compound, space group, case, method, remark, highest zone-center phonon frequency [cm⁻¹], experiment
zinc(II) oxide, P3m1, +1.2% biaxial strain in the (0001) plane, HSE, without LO-TO splitting, 561, "unstrained ZnO (P63mc): highest zone-centre phonon = 551.7 cm⁻¹ (single crystal, 10 K, inelastic neutron scattering)"
RbMgSbI6, P312, -, vdW-DF-C09, doubtful: it relaxed to a cell whose proportions differ from the given one's by over 8%; without LO-TO splitting, 232, -
ScLaCuGa, F-43m, -, GGA-PBEsol, without LO-TO splitting, 165, -
Sr2K2NiO2Se2, I4/mmm, -, r²SCAN, without LO-TO splitting, 377, -
ordered Ba0.5Ca0.5As, P-6m2, +2% uniaxial strain along [1-100], PET-OMat-S+D3(BJ) (machine-learned potential), without LO-TO splitting, 209, -
NaBi2TaO6, R3, +1.5% biaxial strain in the (10-10) plane, r²SCAN, without LO-TO splitting, 730, -
BaCdCO3F2, P63/m, -, GGA-PBEsol, without LO-TO splitting, 1440, -
AuAgIn4, P4/mmm, -, GGA-PBEsol, without LO-TO splitting, 151, -
MgAl2HfO6, R3, on the lattice of MgGa2HfO6, HSE, without LO-TO splitting, 661, -
copper trifluoride, C2/m, -1.6% biaxial strain in the (001) plane, HSE06+D3(BJ), without LO-TO splitting, 537, -
VTaGe4, C2/m, -, GGA-PBEsol, without LO-TO splitting, 252, -
Al3NP2, Imm2, -, DFT-LDA, without LO-TO splitting, 670, -
Ba2GeO4, I4/mmm, -, PBEsol+D3, without LO-TO splitting, 521, -
Hf3Ga, Pm-3n, -, PET-OMAD-S (machine-learned potential), without LO-TO splitting, 191, -
MgHgCdS3, Imm2, -, GGA-PBEsol, without LO-TO splitting, 345, -
TiPdCoGa, F-43m, -, GGA-PBEsol, without LO-TO splitting, 234, -
thallium(I) hexafluorophosphate, R-3m, -, r²SCAN, without LO-TO splitting, 797, -
Cs2MgH4, I4/mmm, -1.6% uniaxial strain along [100], SevenNet-l3i5+D3(BJ) (machine-learned potential), without LO-TO splitting, 1039, -
platinum ditelluride, Pa-3, -, GGA-PBEsol, without LO-TO splitting, 160, -
beta-ZrSi, Cmcm, -, PET-OMAD-S (machine-learned potential), without LO-TO splitting, 393, -
CaRu2P2, I4/mmm, on the lattice of CaCo2P2, PET-OMat-S (machine-learned potential), without LO-TO splitting, 429, -
La6MoS12, R-3, -, PET-OMAD-S (machine-learned potential), without LO-TO splitting, 353, -
Al2Ga2NAs3, Cm, -, GFN1-xTB (tight binding), without LO-TO splitting, 400, -
NiAs-type scandium monotelluride, -, -, r²SCAN, without LO-TO splitting, 210, -
Pd4Ag3, I4/mmm, on the lattice of Au4Ag3, GGA-PBEsol, without LO-TO splitting, 167, -
LuBS3, C2/m, -, GGA-PBEsol, without LO-TO splitting, 693, -
ErLuV2O8, I-4, -, PET-OMat-S (machine-learned potential), without LO-TO splitting, 803, -
MgYAuGa, F-43m, -, HSE, without LO-TO splitting, 210, -
GaAl2P3, P3m1, +3% uniaxial strain along [0001], GGA-PBEsol, without LO-TO splitting, 429, -
Ag3Tl2BiO6, C2/m, -, PET-OMAD-S (machine-learned potential), without LO-TO splitting, 535, -
WCoIr, Imm2, -, HSE, doubtful: it relaxed to a cell whose proportions differ from the given one's by over 8%; without LO-TO splitting, 262, -
caesium hexafluoroosmate(V), R-3, -, r²SCAN, without LO-TO splitting, 674, -